Formula; Space group; System; Method; Remark; Result; measured
Ga5N2PAs2; R3m, #160; -2.4% biaxial strain in the (0001) plane, other dimensions held; PET-OMat-S (machine-learned potential); -; "strain-induced change in total energy 12.49 meV/atom; mean in-plane normal stress in the tension-positive convention -4.857 GPa"; -
B2 TiCo; Pm-3m; -; SevenNet-0 (machine-learned potential); -; average volume per atom 13.2 A^3/atom; -
Ru3Co2Rh3; Pmm2, #25; +4.5% shear strain between [010] and [001]; DFT-r2SCAN; -; total magnetic moment per atom 0.59 μB per atom; -
VMnFeMg; P-43m; -; DFT (LDA); doubtful; "N(E) within ~0.4 eV of EF 1.145 states/eV per atom; spin polarization near EF -29.12 %; maximum local spin moment 2.438 μ_B"; -
Hf2Ir2Co2InGa; P-4m2, #115; +1% biaxial strain in the (001) plane; DFT-r2SCAN; -; (001) out-of-plane strain -0.711 %; -
VCrN; P-31m; -; PBEsol+DMFT; -; "largest screened d-shell local moment in the paramagnetic phase 0.563 μ_B; largest instantaneous d-shell moment m_inst 2.081 μ_B; quasiparticle mass renormalization 1.526"; -
alpha-CdP2; -; at 3 GPa; DFT-PBEsol; -; average volume per atom 21.8 A^3/atom; CdP2 (Pna21) at ambient pressure: volume = 23.07 Å³/atom (diffraction)
GaSb2Se; R3m; +3.6% shear strain between [0001] and [11-20]; r²SCAN+D3(BJ); -; "N(E) within ~0.2 eV of EF 0.366 states/eV per atom; ⟨vF⟩ 5.865 10⁵ m/s; strain-induced change in total energy 0.561 meV/atom; τ 0.224 GPa"; -
TaMoN2; P-3m1, #164; -; MACE-MPA-0 (machine-learned potential); -; bulk modulus K 388 GPa; -
Kr; Fm-3m; at 6 GPa; rVV10; -; average volume per atom 29.9 A^3/atom; -
Al3Te2Se2; C2/m, #12; +0.75% biaxial strain in the (100) plane; DFT-HSE06; -; "N(E) within ~0.2 eV of EF 0.209 states/eV per atom; strain-induced change in total energy 0.914 meV/atom; mean in-plane normal stress in the tension-positive convention 0.807 GPa"; -
CaLaSeS; P4mm, #99; -; HISS; -; computed bandgap 0.00 eV; -
Zn6S3SeTe2; Cm, #8; -; DFT-PBEsol; -; average volume per atom 22.5 A^3/atom; -
C12H12Br2Cl2AuN2; P-1, #2; -; r²SCAN+D3(BJ); -; "mass density 2.678 g cm⁻³; average nearest-neighbor distance ⟨dNN⟩ 1.311 Å; unit cell dimension a 6.334 Å; unit-cell parameter b 7.163 Å; c-axis lattice parameter 9.605 Å; average nearest-neighbor distance at the 2-coordinate Au site 2.117 Å"; -
wurtzite-kesterite Ag2ZnSiS4; -; +0.5% uniaxial strain along [001]; DFT-HSE06; -; "first-shell Si bond distance (max.) 2.135 Å; average strain perpendicular to the loading direction -0.167 %"; -
CuClI; P-1; P-1 order with 62% unlike pairs; PBEsol+DMFT; -; "largest screened d-shell local moment in the paramagnetic phase 0.012 μ_B; largest instantaneous d-shell moment m_inst 0.311 μ_B; quasiparticle mass renormalization 1.001"; -
RbSeO2F; P21/m, #11; -0.8% biaxial strain in the (001) plane; DFT-HSE06; -; "computed Eg (direct) 5.207 eV; hole effective mass (harmonic mean over directions) 3.586 m0; strain-induced change in total energy 0.563 meV/atom; mean in-plane normal stress in the tension-positive convention -0.346 GPa"; -
VFeGaC; P-3m1, #164; -; DFT-r2SCAN; -; bulk modulus K 189 GPa; -
Ti5Al; Cmmm, #65; +0.8% biaxial strain in the (001) plane; EAM (force field); -; average volume per atom 17.4 A^3/atom; -
RhSnTe; P21/c; -1.5% biaxial strain in the (010) plane; DFT-HSE06; -; "computed Eg (direct) 0.672 eV; strain-induced change in total energy 7.164 meV/atom; mean in-plane normal stress in the tension-positive convention -3.424 GPa"; -
C3H9ClSn; P21/m, #11; at 4 GPa; GLLB-SC; -; computed Eg (direct) 7.679 eV; -
ordered CdS0.75Te0.25; Cmmm, #65; -; M06-HF; -; computed bandgap 5.03 eV; -
MnTaMoIr; F-43m; -; PET-OMat-S (machine-learned potential); -; average volume per atom 15.3 A^3/atom; -
CS2; P42/mnm, #136; -; optB88-vdW; -; "elastic stiffness c33 10.57 GPa; elastic stiffness c44 3.30 GPa; Poisson's ratio from the Hill-averaged bulk and shear moduli 0.378"; -